Relaxed structures from a DFT study of interstitial Pt in HfZrO4 (Cmmm)

They can include metastable forms and reference structures, such as a clean host or a free molecule. Learned potentials proposed many of the starting structures, and made any amorphous part.

A periodic cell (Hf24O96PtZr24), relaxed in r2SCAN:
145
Lattice="-13.71 0 0 -6.855 -6.8707 9.7154 -6.855 6.8707 9.7154" pbc="T T T"
Hf -13.71 0.009 0.014
Zr -10.292 -0.008 1.634
Zr -3.463 -0.004 1.629
O -15.794 0.01 3.228
Hf -13.716 0.031 3.245
O -8.933 -0.004 3.241
Hf -6.857 0.006 3.241
O -11.63 0.001 3.26
O -4.773 -0.008 3.253
Zr -13.686 -3.385 4.86
Zr -6.842 -3.432 4.863
O -17.11 -2.108 4.86
O -10.256 -2.136 4.871
O -13.707 -1.292 4.868
O -6.851 -1.323 4.859
Zr -17.122 0.002 4.863
Zr -10.276 -0.038 4.862
O -6.816 1.323 4.856
O -13.72 1.359 4.852
O -17.117 2.119 4.86
O -10.235 2.085 4.85
Hf -10.258 -3.494 6.477
Hf -17.125 -3.438 6.474
O -15.038 -3.441 6.473
O -12.339 -3.442 6.479
O -8.178 -3.438 6.477
O -5.493 -3.428 6.481
O -15.784 0.012 6.479
O -11.624 0.01 6.478
O -8.923 0.008 6.474
Hf -6.838 0.006 6.474
O -4.759 -0.003 6.481
Hf -13.705 0.058 6.478
O -12.309 3.256 6.508
Hf -17.115 3.441 6.478
O -15.03 3.442 6.473
Hf -10.083 3.352 6.457
O -8.092 3.355 6.47
O -5.465 3.455 6.482
O -13.759 -5.52 8.106
O -6.852 -5.548 8.099
O -17.137 -4.757 8.094
O -10.193 -4.761 8.125
Zr -13.69 -3.397 8.092
Zr -6.844 -3.431 8.099
O -17.108 -2.11 8.091
O -10.255 -2.126 8.082
O -13.71 -1.3 8.085
O -6.853 -1.321 8.092
Zr -17.124 0 8.102
Zr -10.273 -0.026 8.091
O -13.741 1.343 8.114
O -6.824 1.325 8.095
O -17.111 2.117 8.098
O -10.223 2.096 8.093
Zr -6.804 3.441 8.122
Zr -13.768 3.466 8.138
O -17.104 4.761 8.107
O -6.857 5.548 8.108
O -9.936 4.719 8.176
O -14.008 5.581 8.169
Hf -13.736 -6.855 9.718
O -15.822 -6.814 9.748
O -19.186 -3.422 9.704
Hf -17.101 -3.438 9.706
O -15.025 -3.424 9.716
O -12.327 -3.433 9.687
Hf -10.238 -3.433 9.715
O -8.159 -3.423 9.741
O -18.484 -0.01 9.708
O -15.799 0 9.738
Hf -13.721 0.01 9.717
O -11.635 0.003 9.69
O -8.936 -0.001 9.715
Hf -6.858 0.008 9.706
Hf -17.111 3.428 9.73
Hf -10.226 3.42 9.715
O -19.179 3.451 9.723
O -12.331 3.488 9.677
O -11.632 6.832 9.682
O -18.494 6.858 9.724
O -8.926 -6.823 9.765
O -15.035 3.388 9.763
O -8.139 3.374 9.753
O -20.515 -5.531 11.339
O -13.678 -5.545 11.341
O -17.134 -4.769 11.312
O -10.29 -4.759 11.332
Zr -20.49 -3.42 11.333
Zr -13.659 -3.435 11.318
O -17.109 -2.122 11.332
O -10.254 -2.109 11.339
O -20.566 -1.313 11.33
O -13.709 -1.32 11.335
Zr -17.172 -0.012 11.342
Zr -10.301 0.005 11.319
O -20.54 1.334 11.316
O -13.675 1.331 11.334
O -17.155 2.1 11.341
O -10.284 2.113 11.345
Zr -13.638 3.446 11.347
O -17.115 4.751 11.341
O -10.259 4.757 11.333
O -20.556 5.559 11.345
O -13.706 5.553 11.334
Zr -20.522 3.445 11.35
O -21.873 -3.479 12.931
Hf -17.066 -3.463 12.937
O -14.982 -3.516 12.916
O -12.313 -3.422 12.941
Hf -10.239 -3.44 12.946
Hf -20.608 0.021 12.934
O -15.804 0.038 12.939
Hf -13.733 0.008 12.948
O -11.653 -0.008 12.94
O -22.692 0.074 12.921
O -15.019 3.436 12.939
O -19.172 -3.371 12.998
O -18.505 -0.056 12.993
O -19.186 3.441 12.978
Hf -17.097 3.412 12.964
O -12.333 3.448 12.969
Hf -10.248 3.437 12.956
O -21.884 3.45 12.955
Zr -13.639 -3.432 14.545
O -16.79 -2.168 14.47
O -20.874 -1.277 14.478
Zr -10.333 0.001 14.544
O -20.596 1.359 14.549
Zr -20.581 -3.369 14.551
O -23.966 -2.107 14.566
O -13.705 -1.326 14.566
Zr -17.12 -0.065 14.57
O -13.7 1.322 14.575
O -17.079 2.09 14.559
O -10.291 2.117 14.57
O -15.784 -0.008 16.187
Hf -13.709 0 16.194
O -11.645 -0.016 16.198
O -22.729 0.081 16.184
Hf -20.744 0.135 16.17
O -18.493 0.347 16.23
Pt -18.817 -1.623 16.311
Zr -24.019 -0.001 17.837
Zr -17.061 -0.019 17.847

A periodic cell (Hf24O96PtZr24, charge -2), relaxed in r2SCAN with forces of up to 0.14 eV/Å left:
145
Lattice="-13.71 0 0 -6.855 -6.8707 9.7154 -6.855 6.8707 9.7154" pbc="T T T"
O -2.058 -0.003 0.069
Zr -10.304 -0.003 1.621
Zr -3.435 0.01 1.615
O -15.805 -0.005 3.25
Hf -13.73 0.021 3.236
O -8.95 -0.046 3.242
Hf -6.864 -0.018 3.24
O -11.646 -0.013 3.254
O -4.788 -0.006 3.261
O -13.789 1.333 4.825
Zr -13.746 -3.358 4.851
O -10.325 -2.173 4.899
O -3.436 -2.11 4.872
O -13.744 -1.283 4.868
O -6.871 -1.333 4.87
Zr -10.297 -0.069 4.873
Zr -3.44 0 4.87
O -6.851 1.309 4.855
O -10.262 2.074 4.853
O -3.441 2.112 4.87
Zr -6.855 3.422 4.851
Hf -10.403 -3.784 6.445
O -12.406 3.109 6.416
O -8.253 -3.494 6.471
Hf -17.191 -3.449 6.478
O -15.09 -3.447 6.472
O -5.555 -3.43 6.485
O -12.421 -3.338 6.477
O -15.809 0.006 6.491
O -11.658 0.004 6.476
O -8.946 -0.016 6.478
Hf -6.867 -0.002 6.478
O -4.786 -0.007 6.493
Hf -13.727 0.072 6.472
Hf -17.167 3.44 6.482
O -15.079 3.433 6.475
O -8.188 3.387 6.453
O -5.524 3.426 6.496
Hf -10.264 3.475 6.452
O -6.876 -5.554 8.109
O -13.754 -5.503 8.121
O -17.148 -4.761 8.095
Zr -13.754 -3.372 8.098
Zr -6.951 -3.444 8.091
O -17.144 -2.116 8.091
O -10.329 -2.14 8.061
O -13.757 -1.292 8.093
O -6.881 -1.329 8.09
Zr -10.3 -0.054 8.084
Zr -17.152 -0.008 8.128
O -13.785 1.313 8.136
O -6.868 1.317 8.094
O -17.138 2.103 8.091
O -10.284 2.088 8.083
Zr -13.769 3.408 8.102
Zr -6.919 3.438 8.107
O -17.125 4.753 8.102
O -6.857 5.538 8.104
O -9.926 4.7 8.232
O -13.988 5.531 8.213
O -10.054 -4.713 8.274
Hf -13.7 -6.847 9.718
O -19.233 -3.444 9.687
Hf -17.159 -3.432 9.718
O -15.069 -3.412 9.731
O -12.369 -3.427 9.694
Hf -10.278 -3.342 9.72
O -18.505 -0.013 9.723
Hf -13.744 -0.006 9.738
O -11.661 -0.01 9.707
O -8.961 -0.019 9.724
Hf -6.87 -0.002 9.709
O -19.219 3.438 9.691
Hf -17.14 3.407 9.723
O -15.06 3.367 9.749
O -12.355 3.432 9.684
Hf -10.256 3.391 9.701
O -18.485 6.861 9.702
Hf -6.862 6.862 9.721
O -15.805 -6.813 9.752
O -11.633 -6.788 9.767
O -8.187 -3.346 9.775
O -15.821 -0.015 9.758
O -8.167 3.333 9.782
O -20.541 -5.542 11.332
O -17.161 -4.776 11.306
O -10.293 -4.737 11.347
Zr -20.521 -3.429 11.335
Zr -13.689 -3.447 11.333
O -17.168 -2.129 11.335
O -20.566 -1.318 11.333
O -13.719 -1.332 11.347
Zr -10.329 0.018 11.34
O -20.554 1.322 11.321
O -17.182 2.104 11.335
Zr -20.515 3.429 11.342
Zr -13.659 3.441 11.331
O -17.145 4.767 11.286
O -10.314 4.752 11.333
O -20.55 5.545 11.339
O -13.687 5.552 11.323
O -13.728 -5.549 11.359
O -10.297 -2.084 11.389
Zr -17.161 -0.011 11.407
O -13.712 1.318 11.355
O -10.302 2.104 11.373
O -21.909 -3.466 12.931
O -15.027 -3.496 12.926
O -22.688 0.04 12.937
Hf -20.606 -0.002 12.934
O -21.917 3.47 12.936
O -15.032 3.522 12.899
Hf -10.292 3.455 12.949
Hf -17.114 -3.487 12.961
O -19.211 -3.409 12.988
O -12.356 -3.437 12.958
Hf -10.272 -3.45 12.952
O -18.526 -0.037 13.008
O -15.818 -0.037 12.974
Hf -13.769 -0.011 12.972
O -11.662 -0.005 12.967
O -12.371 3.431 12.98
O -19.215 3.451 12.986
Hf -17.115 3.479 12.956
O -16.905 2.089 14.367
O -16.941 -2.164 14.454
O -20.751 -1.286 14.508
O -20.587 1.381 14.508
Zr -20.593 -3.384 14.571
O -23.997 -2.111 14.583
O -13.694 -1.339 14.584
Zr -10.312 0.002 14.564
O -13.711 1.317 14.573
O -10.305 2.117 14.573
Zr -13.782 3.428 14.579
Zr -17.245 -0.053 14.691
Hf -20.614 0.203 16.147
O -22.655 0.049 16.178
O -15.751 -0.019 16.184
Hf -13.708 -0.004 16.195
O -11.622 -0.003 16.211
O -18.21 1.125 16.16
Pt -18.838 -1.461 16.805
Zr -23.963 -0.01 17.828
Zr -17.105 0.079 17.806

A periodic cell (Hf24O96PtZr24, charge -4), relaxed in r2SCAN:
145
Lattice="-13.71 0 0 -6.855 -6.8707 9.7154 -6.855 6.8707 9.7154" pbc="T T T"
Zr -10.343 -0.014 1.643
Zr -3.479 0.036 1.602
Hf -13.757 0.044 3.231
O -8.97 0.025 3.231
Hf -6.906 0.012 3.24
O -4.803 0.007 3.236
O -15.844 0.088 3.187
O -11.664 -0.07 3.281
O -10.042 -2.176 4.743
O -13.972 -1.249 4.734
Zr -3.443 0.022 4.834
O -13.753 1.383 4.827
O -10.221 2.074 4.815
O -3.438 2.141 4.834
Zr -6.763 -3.433 4.871
O -3.456 -2.083 4.868
O -6.845 -1.312 4.872
Zr -10.328 -0.128 4.9
O -6.834 1.343 4.855
Zr -13.621 -3.364 4.999
O -8.205 -3.623 6.316
O -12.578 -4.528 6.446
Hf -13.758 0.016 6.422
O -8.896 -0.001 6.439
O -15.822 0.069 6.447
O -11.618 0.389 6.436
Hf -10.29 -3.567 6.463
O -15.118 -3.459 6.469
Hf -17.179 -3.426 6.491
O -5.561 -3.396 6.531
Hf -6.813 0.033 6.473
O -4.752 0.047 6.483
Hf -10.275 3.288 6.481
Hf -17.136 3.445 6.458
O -12.345 3.432 6.477
O -8.188 3.426 6.483
O -15.06 3.461 6.478
O -5.501 3.453 6.494
Pt -11.934 -1.783 7.091
O -6.912 -5.502 8.091
O -17.153 -4.75 8.109
O -10.262 -4.826 8.117
Zr -13.628 -3.451 8.061
Zr -7.229 -3.31 8.126
O -17.139 -2.084 8.095
O -6.801 -1.266 8.094
Zr -10.119 -0.123 8.107
Zr -17.071 0.011 8.106
O -13.744 1.369 8.091
O -6.859 1.359 8.096
O -17.129 2.13 8.087
O -10.193 2.078 8.142
Zr -13.694 3.509 8.084
Zr -6.864 3.48 8.122
O -10.239 4.708 8.083
O -17.116 4.774 8.078
O -13.69 5.592 8.062
O -6.849 5.583 8.086
O -9.285 -2.322 8.185
O -14.021 -1.263 8.22
O -13.907 -5.562 8.272
O -19.276 -3.373 9.65
Hf -10.312 -3.396 9.642
Hf -6.844 -6.812 9.701
Hf -17.18 -3.417 9.704
O -18.459 0.018 9.7
O -11.596 0.045 9.719
Hf -20.528 0.054 9.732
Hf -13.687 0.056 9.684
Hf -17.128 3.449 9.704
O -12.338 3.439 9.699
Hf -10.254 3.413 9.713
O -19.202 3.462 9.711
O -15.041 3.472 9.717
Hf -13.728 6.806 9.716
O -8.935 6.854 9.734
O -12.363 -3.566 9.829
O -15.116 -3.407 9.762
O -8.886 0.006 9.797
O -15.802 0.084 9.766
O -8.173 3.459 9.754
O -15.821 6.799 9.778
O -8.211 -3.666 9.928
O -20.467 -5.534 11.324
O -17.207 -4.765 11.326
O -10.307 -4.742 11.325
Zr -20.47 -3.429 11.321
Zr -13.756 -3.442 11.294
O -17.172 -2.113 11.343
O -10.308 -2.1 11.292
O -20.531 -1.315 11.289
O -13.683 -1.313 11.324
Zr -17.148 -0.008 11.339
Zr -10.313 0.013 11.336
O -20.513 1.351 11.341
O -17.14 2.101 11.294
Zr -13.68 3.423 11.347
O -17.144 4.749 11.329
O -10.281 4.778 11.325
O -20.558 5.579 11.309
O -13.74 -5.57 11.356
O -13.684 1.329 11.365
O -10.257 2.126 11.36
Zr -20.533 3.473 11.413
O -13.711 5.528 11.383
Hf -10.276 -3.414 12.905
O -22.657 -0.067 12.928
O -15.776 -0.029 12.947
Hf -13.688 -0.026 12.944
Hf -17.085 3.389 12.943
O -15.007 3.365 12.923
O -12.321 3.454 12.928
Hf -17.121 -3.469 12.974
O -21.901 -3.366 12.955
O -19.197 -3.415 13.008
O -15.057 -3.426 12.977
O -12.359 -3.401 12.967
Hf -20.578 -0.035 12.96
O -18.478 -0.02 12.969
O -11.614 -0.008 12.978
O -21.895 3.498 12.953
O -19.178 3.498 13.002
Hf -10.221 3.476 12.953
O -20.767 1.357 14.376
O -13.63 1.313 14.544
O -17.163 2.044 14.514
Zr -13.689 -3.409 14.57
Zr -20.577 -3.342 14.581
O -17.109 -2.164 14.594
O -23.984 -2.091 14.576
O -13.707 -1.311 14.597
O -20.522 -1.247 14.619
Zr -17.116 -0.074 14.571
Zr -23.93 0.02 14.585
O -10.319 2.135 14.563
O -18.436 -0.106 16.197
O -15.761 0.003 16.177
O -11.59 0.007 16.207
O -22.6 0.085 16.188
Hf -13.668 0.074 16.198
Hf -20.441 0.388 16.171
Zr -17.091 -0.069 17.808
Zr -23.908 0.017 17.813
O -25.335 0.006 19.396
O -18.494 -0.021 19.394

A periodic cell (Hf24O96PtZr24, charge -3, atomic moments summing to 0.8 μB), relaxed in r2SCAN with forces of up to 0.13 eV/Å left:
145
Lattice="-13.71 0 0 -6.855 -6.8707 9.7154 -6.855 6.8707 9.7154" pbc="T T T"
O -2.069 0.039 0.063
Zr -10.319 -0.006 1.624
Zr -3.471 -0.002 1.618
O -15.81 -0.057 3.201
Hf -13.731 -0.017 3.24
O -8.93 -0.017 3.225
Hf -6.843 -0.002 3.231
O -11.629 -0.005 3.266
O -4.767 0.005 3.272
O -13.916 1.377 4.663
O -10.27 2.057 4.824
Zr -6.849 -3.416 4.853
Zr -13.711 -3.301 4.866
O -10.247 -2.155 4.881
O -17.114 -2.088 4.879
O -6.852 -1.312 4.868
O -13.677 -1.223 4.908
Zr -10.251 -0.065 4.859
Zr -17.069 0.022 4.878
O -6.829 1.323 4.854
O -3.444 2.131 4.851
O -12.549 2.404 6.424
O -8.215 3.358 6.446
Hf -10.283 -3.579 6.471
Hf -17.138 -3.432 6.479
O -15.055 -3.406 6.476
O -12.351 -3.413 6.476
O -8.192 -3.443 6.483
O -5.506 -3.413 6.489
O -11.583 -0.08 6.478
O -8.906 0.005 6.478
Hf -6.812 0.028 6.475
O -4.734 0.001 6.485
O -15.739 0.098 6.483
Hf -13.584 0.408 6.453
Hf -10.317 3.323 6.475
Hf -17.151 3.437 6.487
O -15.109 3.407 6.472
O -5.54 3.445 6.505
Zr -13.643 3.444 8.038
O -13.768 -5.472 8.11
O -6.863 -5.526 8.096
O -17.141 -4.74 8.101
Zr -6.861 -3.412 8.117
Zr -13.705 -3.323 8.089
O -17.113 -2.095 8.086
O -10.247 -2.146 8.081
O -13.689 -1.251 8.056
O -6.856 -1.307 8.091
Zr -10.245 -0.061 8.098
Zr -17.06 0.016 8.103
O -6.852 1.332 8.091
O -17.141 2.123 8.114
O -10.275 2.067 8.122
Zr -6.958 3.463 8.108
O -17.134 4.78 8.095
O -6.876 5.564 8.1
O -10.194 -4.759 8.158
O -14.005 5.627 8.185
O -13.866 1.337 8.27
O -9.791 4.687 8.257
O -11.64 -6.86 9.701
Hf -13.733 -6.818 9.695
Hf -6.864 -6.838 9.723
O -19.206 -3.406 9.717
Hf -17.126 -3.415 9.714
O -15.038 -3.38 9.729
O -12.339 -3.408 9.698
Hf -10.251 -3.43 9.719
Hf -20.548 0.019 9.712
O -18.477 0.001 9.698
Hf -13.726 -0.049 9.718
O -11.633 -0.011 9.693
O -8.935 -0.006 9.735
O -12.319 3.447 9.745
Hf -10.244 3.415 9.724
O -19.211 3.473 9.678
Hf -17.113 3.45 9.717
O -15.827 -6.798 9.761
O -8.175 -3.405 9.757
O -15.812 -0.053 9.777
O -8.15 3.294 9.814
O -15.064 3.471 9.751
O -20.528 -5.525 11.334
O -17.146 -4.77 11.294
Zr -13.658 -3.432 11.346
O -17.142 -2.119 11.339
O -10.289 -2.096 11.342
O -20.561 -1.297 11.324
Zr -10.331 0.014 11.335
O -20.513 1.344 11.312
O -13.705 1.327 11.349
O -17.17 2.108 11.331
Zr -20.481 3.447 11.334
Zr -13.695 3.449 11.291
O -17.151 4.763 11.339
O -10.286 4.761 11.338
O -20.543 5.554 11.294
O -13.692 5.574 11.332
O -13.684 -5.527 11.361
O -10.289 -4.747 11.354
Zr -20.539 -3.412 11.401
O -13.713 -1.328 11.385
Zr -17.183 -0.011 11.373
O -10.274 2.108 11.386
Hf -17.096 -3.48 12.945
O -15.011 -3.514 12.916
Hf -20.623 0.044 12.944
O -22.706 0.063 12.922
O -21.887 3.515 12.946
O -15.032 3.462 12.944
O -21.902 -3.375 12.956
O -19.181 -3.372 13.003
O -12.341 -3.41 12.971
Hf -10.24 -3.414 12.961
O -18.529 -0.049 12.997
O -15.827 0.023 12.963
Hf -13.768 0.026 12.957
O -11.667 0.004 12.961
Hf -17.101 3.411 12.969
O -19.188 3.469 12.996
O -12.348 3.467 12.97
Hf -10.266 3.46 12.956
O -16.875 -2.181 14.451
O -20.824 -1.226 14.477
O -20.637 1.414 14.519
O -17.049 2.088 14.517
Zr -13.713 -3.428 14.579
O -10.302 -2.089 14.59
O -13.724 -1.317 14.583
Zr -17.213 -0.126 14.637
Zr -10.322 0.013 14.56
O -13.702 1.341 14.58
O -10.296 2.135 14.572
Zr -20.497 -3.344 14.681
Hf -20.654 0.142 16.138
O -18.503 0.551 16.141
O -15.785 0.019 16.179
Hf -13.714 0.017 16.193
O -11.643 0.015 16.206
O -22.702 0.1 16.176
Pt -18.86 -1.684 16.656
Zr -23.976 0.008 17.825
Zr -17.079 -0.042 17.821
O -25.347 0.004 19.418

A periodic cell (Hf24O96PtZr24, charge -1, atomic moments summing to 0.8 μB), relaxed in r2SCAN:
145
Lattice="-13.71 0 0 -6.855 -6.8707 9.7154 -6.855 6.8707 9.7154" pbc="T T T"
Zr -10.32 -0.011 1.633
Zr -3.479 -0.017 1.606
O -15.815 0.005 3.217
Hf -13.737 0.035 3.25
O -8.951 -0.006 3.237
Hf -6.873 0.01 3.241
O -4.789 -0.012 3.245
O -11.65 0.005 3.266
O -13.748 1.356 4.845
Zr -13.705 -3.396 4.862
Zr -6.856 -3.431 4.853
O -17.127 -2.109 4.86
O -10.266 -2.136 4.868
O -13.728 -1.291 4.868
O -6.866 -1.32 4.859
Zr -10.288 -0.029 4.863
Zr -3.428 0.001 4.852
O -6.833 1.326 4.859
O -10.224 2.083 4.853
O -3.43 2.114 4.853
Hf -10.273 -3.502 6.476
Hf -17.142 -3.436 6.476
O -15.058 -3.427 6.476
O -12.356 -3.434 6.476
O -8.191 -3.441 6.476
O -5.51 -3.423 6.477
O -15.803 0.012 6.476
O -11.638 0.005 6.476
O -8.935 -0.002 6.476
Hf -6.852 0.008 6.476
O -4.774 -0.006 6.476
Hf -13.721 0.073 6.476
O -12.277 3.174 6.48
Hf -17.128 3.436 6.476
O -15.059 3.407 6.476
Hf -10.087 3.374 6.479
O -8.09 3.376 6.474
O -5.477 3.453 6.478
O -13.775 -5.511 8.102
O -6.854 -5.543 8.1
O -17.16 -4.755 8.093
O -10.243 -4.783 8.108
Zr -13.706 -3.397 8.09
Zr -6.857 -3.429 8.101
O -17.128 -2.109 8.092
O -10.266 -2.136 8.084
O -13.728 -1.292 8.084
O -6.866 -1.32 8.092
Zr -17.138 0.001 8.1
Zr -10.289 -0.03 8.09
O -6.834 1.326 8.092
O -13.75 1.355 8.108
O -17.139 2.114 8.099
O -10.222 2.082 8.101
Zr -6.811 3.446 8.125
Zr -13.735 3.52 8.097
O -17.123 4.76 8.105
O -6.87 5.553 8.105
O -9.902 4.701 8.232
O -14.076 5.606 8.231
Hf -6.891 -6.856 9.727
Hf -13.764 -6.824 9.723
O -8.954 -6.835 9.742
Hf -10.257 -3.462 9.701
O -19.205 -3.417 9.707
Hf -17.12 -3.438 9.711
O -15.043 -3.422 9.715
O -12.344 -3.434 9.686
O -8.179 -3.433 9.735
O -18.499 -0.012 9.707
O -15.815 0.004 9.735
Hf -13.738 0.034 9.702
O -11.651 0.005 9.685
O -8.951 -0.005 9.715
Hf -6.874 0.012 9.71
Hf -17.106 3.427 9.727
O -15.04 3.403 9.741
Hf -10.23 3.395 9.724
O -19.182 3.461 9.725
O -12.33 3.499 9.672
O -11.664 6.813 9.673
O -18.522 6.851 9.727
O -15.857 -6.783 9.758
O -8.136 3.35 9.762
O -20.541 -5.528 11.338
O -17.156 -4.771 11.308
O -10.309 -4.771 11.329
Zr -20.514 -3.412 11.346
Zr -13.674 -3.419 11.319
O -17.123 -2.123 11.331
O -10.273 -2.12 11.325
O -20.581 -1.306 11.329
O -13.721 -1.309 11.325
Zr -17.189 -0.017 11.346
Zr -10.32 -0.01 11.319
O -20.547 1.342 11.308
O -13.685 1.342 11.33
O -17.165 2.1 11.339
Zr -20.526 3.452 11.349
Zr -13.658 3.458 11.324
O -10.269 4.748 11.338
O -17.128 4.75 11.342
O -20.575 5.562 11.343
O -13.727 5.564 11.337
O -13.693 -5.529 11.359
O -10.302 2.1 11.36
O -21.894 -3.466 12.926
Hf -17.085 -3.478 12.945
O -14.992 -3.519 12.909
O -12.327 -3.41 12.941
Hf -10.249 -3.443 12.94
Hf -20.619 0.045 12.942
O -15.81 0.036 12.927
Hf -13.745 0.014 12.941
O -11.667 -0.019 12.941
O -22.714 0.09 12.907
O -15.033 3.437 12.932
O -19.186 -3.371 12.995
O -18.52 -0.057 12.995
O -21.898 3.449 12.952
O -19.197 3.437 12.983
Hf -17.111 3.408 12.966
Hf -10.264 3.431 12.957
O -12.349 3.453 12.961
O -16.771 -2.167 14.436
O -20.943 -1.26 14.435
Zr -13.659 -3.427 14.544
Zr -10.333 -0.003 14.543
Zr -20.588 -3.347 14.574
O -23.98 -2.111 14.563
O -13.725 -1.319 14.564
Zr -17.119 -0.079 14.574
O -13.709 1.328 14.568
O -20.63 1.362 14.564
O -17.098 2.087 14.559
O -10.305 2.116 14.576
Pt -18.851 -1.703 16.193
O -15.788 0.038 16.191
Hf -13.722 0.007 16.192
O -11.662 -0.011 16.191
O -22.76 0.064 16.192
Hf -20.765 0.078 16.187
O -18.572 0.289 16.189
Zr -17.118 -0.08 17.807
Zr -24.046 -0.003 17.84

A periodic cell (Hf24O96PtZr24, charge +1, atomic moments summing to 0.9 μB), relaxed in r2SCAN:
145
Lattice="-13.71 0 0 -6.855 -6.8707 9.7154 -6.855 6.8707 9.7154" pbc="T T T"
Hf -6.898 0.01 0.032
O -2.097 0.012 0.019
Hf -0.012 0.002 0.003
Zr -10.305 -0.005 1.636
Zr -3.479 -0.001 1.632
O -15.812 -0.009 3.222
Hf -13.731 -0.015 3.229
O -8.95 -0.02 3.24
O -11.65 -0.014 3.256
Hf -6.874 0.008 3.255
O -4.787 -0.005 3.251
O -13.75 1.319 4.838
O -10.244 2.063 4.807
Zr -13.754 3.392 4.819
Zr -13.708 -3.396 4.856
Zr -6.861 -3.433 4.861
O -17.128 -2.111 4.859
O -10.283 -2.141 4.863
O -13.721 -1.308 4.874
O -6.866 -1.322 4.868
Zr -10.293 -0.058 4.857
Zr -17.138 -0.001 4.864
O -6.84 1.327 4.862
O -17.121 2.116 4.855
Hf -10.093 3.243 6.435
O -15.052 -3.452 6.48
O -12.358 -3.45 6.473
Hf -10.276 -3.475 6.467
Hf -17.14 -3.441 6.473
O -8.199 -3.441 6.478
O -5.509 -3.436 6.476
O -15.793 0.006 6.476
Hf -13.716 0.039 6.488
O -11.635 0.015 6.481
O -8.941 0.017 6.474
Hf -6.852 0.006 6.481
O -4.773 0.001 6.478
O -12.33 3.156 6.487
Hf -17.13 3.437 6.476
O -15.045 3.445 6.465
O -8.115 3.359 6.485
O -5.481 3.45 6.47
O -6.871 -5.551 8.1
O -13.748 -5.498 8.147
O -17.152 -4.762 8.091
O -10.242 -4.754 8.117
Zr -13.699 -3.377 8.097
Zr -6.855 -3.434 8.091
O -17.126 -2.113 8.086
O -10.272 -2.127 8.08
O -13.709 -1.294 8.091
O -6.864 -1.324 8.095
Zr -17.131 -0.002 8.094
Zr -10.284 -0.039 8.098
O -13.756 1.342 8.113
O -6.839 1.32 8.11
O -17.13 2.115 8.095
O -10.214 2.082 8.116
Zr -6.792 3.431 8.116
Zr -13.782 3.469 8.129
O -10.226 4.734 8.053
O -17.127 4.758 8.104
O -6.866 5.543 8.1
O -14 5.606 8.169
O -15.838 -6.815 9.747
O -19.205 -3.43 9.703
Hf -17.119 -3.443 9.699
O -15.043 -3.416 9.713
O -12.343 -3.421 9.698
Hf -10.261 -3.42 9.725
O -8.181 -3.426 9.732
O -18.491 -0.01 9.707
O -15.802 -0.003 9.729
Hf -13.721 0.022 9.724
O -11.63 0 9.71
O -8.936 -0.02 9.719
Hf -6.86 -0.01 9.713
O -19.205 3.432 9.735
Hf -17.131 3.427 9.725
O -15.055 3.398 9.747
Hf -10.272 3.425 9.718
O -8.189 3.444 9.707
O -12.36 3.478 9.677
O -11.651 6.843 9.68
O -18.512 6.857 9.725
O -20.554 -5.546 11.34
O -17.146 -4.767 11.312
O -10.294 -4.759 11.329
Zr -20.514 -3.434 11.322
Zr -13.688 -3.431 11.318
O -17.13 -2.119 11.324
O -10.271 -2.109 11.34
O -20.557 -1.322 11.347
O -13.715 -1.315 11.335
Zr -17.172 -0.011 11.323
Zr -10.277 0.001 11.328
O -20.565 1.319 11.341
O -13.687 1.336 11.335
O -17.161 2.099 11.335
O -10.282 2.117 11.328
Zr -20.57 3.435 11.342
Zr -13.674 3.446 11.347
O -17.133 4.75 11.335
O -10.291 4.758 11.322
O -20.576 5.545 11.33
O -13.717 5.554 11.345
O -13.702 -5.539 11.357
O -15.009 -3.491 12.922
O -21.896 -3.447 12.935
Hf -17.094 -3.446 12.922
O -12.336 -3.422 12.944
O -15.792 0.037 12.923
Hf -13.716 0.008 12.945
O -11.643 0.004 12.934
Hf -17.126 3.413 12.946
O -15.045 3.439 12.941
O -19.196 -3.407 12.989
Hf -10.27 -3.437 12.951
O -22.658 -0.008 12.962
Hf -20.575 0.011 12.951
O -18.487 -0.043 12.992
O -19.217 3.436 12.959
O -12.356 3.445 12.963
Hf -10.277 3.446 12.956
O -21.911 3.455 12.95
Zr -13.664 -3.428 14.541
O -16.848 -2.171 14.501
Zr -17.065 -0.034 14.541
O -23.981 -2.108 14.569
O -20.621 -1.298 14.616
O -13.72 -1.323 14.566
Zr -10.346 0.004 14.553
O -13.717 1.32 14.575
O -20.633 1.354 14.554
O -17.09 2.093 14.557
O -10.298 2.115 14.559
Pt -18.851 -1.717 16.193
O -15.802 -0.009 16.205
Hf -13.717 -0.001 16.194
O -11.656 -0.015 16.199
O -22.732 0.077 16.184
Hf -20.755 0.192 16.234
O -18.518 0.28 16.183
Zr -24.039 -0.007 17.844
Zr -17.093 0.043 17.85
